DFT (LDA) predicts that a neutral Zn monovacancy in SnZnCa [F-43m] (24-site supercell) has a density of electronic states g(E) within roughly 0.4 eV on either side of the Fermi level of 0.275 states/eV per atom.
DFT-HSE06 predicts that a Sn substitutional on As (next to 2 Bi and 4 Sb) in BiSbAs2 [Pm] (1 out of 16) has a density of electronic states g(E) within roughly 0.4 eV on either side of the Fermi level of 0.138 states/eV per atom.
DFT-HSE06 gives the (100) surface of CaMg5La2 [I4/mmm] (9.9 Å film) (remark: doubtful: it includes the strain energy of another functional's geometry) an E_surf of 0.71 J/m².
DFT-PBEsol gives Sn3Ir4MgSr2 [P-4m2] a bulk elastic modulus of 111 GPa.
M05 predicts that Rh2Cs2SeS3 [Cm] has a calculated electronic band gap of 2.81 eV.
DFT-HSE06 gives Ga3In2AlAs2Sb4 [C222] a density of electronic states g(E) within roughly 0.4 eV on either side of the Fermi level of 0.333 states/eV per atom.
DFT-PBEsol gives GaScMgSe4 [P222] an enthalpy of formation of -1.01 eV per atom.
DFT-r2SCAN gives a (100)-cut slab of FeCuCa2O3S (ca. 8 Å thick) (remark: doubtful: the cell isn't fully relaxed) a density of electronic states g(E) within roughly 0.2 eV on either side of the Fermi level of 0.142 states/eV per atom, an electron spin polarization in an energy window around EF of -13.58 % and a maximum local spin moment of 3.757 μB.
GFN1-xTB (tight binding) gives a C substitutional on O (5-fold site) in Ti4O5 [I4/m] (with 20% carbon) a density of electronic states g(E) within roughly 0.4 eV on either side of the Fermi level of 1.637 states/eV per atom.
r²SCAN+SOC gives ordered Sc2S0.5Te2.5 [P-1] a density of electronic states g(E) within roughly 0.4 eV on either side of the Fermi level of 0.200 states/eV per atom.
DFT-r2SCAN predicts that a Zn substitutional on Li in antifluorite lithium sulfide [Fm-3m] (1 out of 32) has a cell parameter a of 5.679 Å, a mean dopant–neighbour distance over the 4 closest atoms of 2.415 Å and a ΔV_atom/V_atom of -0.205 %.
DFT-r2SCAN gives Heusler SnCuRh2(110) [Fm-3m] (t_film = 6.5 Å) an E_surf of 1.70 J/m².
GAM gives La2Ir3RhGe4 [P-4m2] a density of electronic states g(E) within roughly 0.4 eV on either side of the Fermi level of 0.622 states/eV per atom.
r²SCAN+rVV10 gives NiSn2F6(10-10) [P-3] (t_film = 10.1 Å) a maximum local spin moment of 1.733 μB.
rev-vdW-DF2 gives a 2D form of SnGeSe3 [P-31m] (2L) a vacuum work function of 5.33 eV.
HSE12s gives the (010) surface of ScGaN2 [C2/m] (6.2 Å film) (remark: doubtful: the cells may differ in a second way, such as a distortion that only some of them made, so their differences needn't come from the stated change) an electron affinity of 2.82 eV.
DFT-HSE06 predicts that a neutral native C interstitial in Ta2Hf2C3 [P-1] (35-site supercell) has a density of electronic states g(E) within roughly 0.4 eV on either side of the Fermi level of 0.217 states/eV per atom.
DFT-r2SCAN predicts that a S substitutional on O (4-fold site) in ScLiSi2O6 clinopyroxene [C2/c] (1 out of 24) has a calculated max. energy gap near EF of 4.579 eV and a calculated E_LUMO − E_HOMO of 4.579 eV.
r²SCAN+rVV10 predicts that an O substitutional on Cl (next to 1 Mn) in Rb2MnCl4 (rubidium tetrachloromanganate(II)) [I4/mmm] (1 out of 16) (remark: doubtful: it includes the strain energy of another functional's geometry) has a substitutional energy of 1.61 eV.
DFT-PBEsol gives orthorhombic calcium metagermanate perovskite(001) (t_film = 7.9 Å) a calculated Eg (direct) of 1.681 eV.
DFT-PBEsol predicts that a (11-20) slab of LaLuO3 (lanthanum lutetium oxide) [P3m1] (t_film = 5.6 Å) has an electron affinity of 1.44 eV.
DFT-r2SCAN predicts that Sb substituting for Pb (site 2 of 2) in PbO [P212121] (1 in 16) has a calculated max. energy gap near EF of 2.183 eV and a calculated E_LUMO − E_HOMO of 0.000 eV. Experimentally, undoped PbO (tetragonal alpha-PbO (litharge), P4/nmm) has a band gap of 1.8 eV (single crystal, reflectivity).
DFT-PBEsol gives RbPO2H2 [Pnma] a calculated max. energy gap near EF of 5.038 eV and a calculated E_LUMO − E_HOMO of 5.038 eV.
DFT-HSE06 predicts that the (11-20) surface of HgAlSCl [P3m1] (9.1 Å film) has an IP of 5.70 eV.
DFT-HSE06 predicts that Al2Ru8TaZr5 [P2/m] has an enthalpy of formation of -0.93 eV per atom.
DFT-r2SCAN gives an Ag substitutional on Pt in Pt4ThGe12 [Im-3] (1 out of 8) a substitutional energy of 2.11 eV.
r²SCAN+D3(BJ)-ATM gives a neutral Al monovacancy (site 6 of 6) in Al6P2As3Sb [Pmm2] (24-site supercell) (remark: doubtful) a cell spin magnetic moment of 0.000 μB and a maximum local spin moment of 0.000 μB.
BEEF-vdW predicts that the (10-10) surface of LuIrSn [P-62m] (12.9 Å film) has a vacuum work function of 3.94 eV.
MACE-MPA-0 (machine-learned potential) predicts that AuBa2O4 [I4/mmm] has an average volume per atom of 17.2 Å^3/atom.
PET-OMAD-S (machine-learned potential) predicts that Pt3Mg5 [I4/mcm] has an average volume per atom of 17.2 Å^3/atom.
HISS predicts that a Li substitutional on Sn in berndtite (tin disulfide) [P-3m1] (with 11.1% lithium) (remark: doubtful: the cells may be in different spin or electronic states, so their differences needn't come from the stated change) has a calculated max. energy gap near EF of 0.869 eV, a calculated E_LUMO − E_HOMO of 0.036 eV, a cell spin magnetic moment of 2.999 μB and a maximum local spin moment of 0.422 μB. Measurements on SnS2 (P-3m1) find a band gap of 2.2 eV (n-type).
HISS gives a (110)-cut slab of NiRh5 (parent-cubic {100} orientation, thickness of about 8 Å, with replacement of the outermost nickel by palladium) a vacuum work function of 5.28 eV.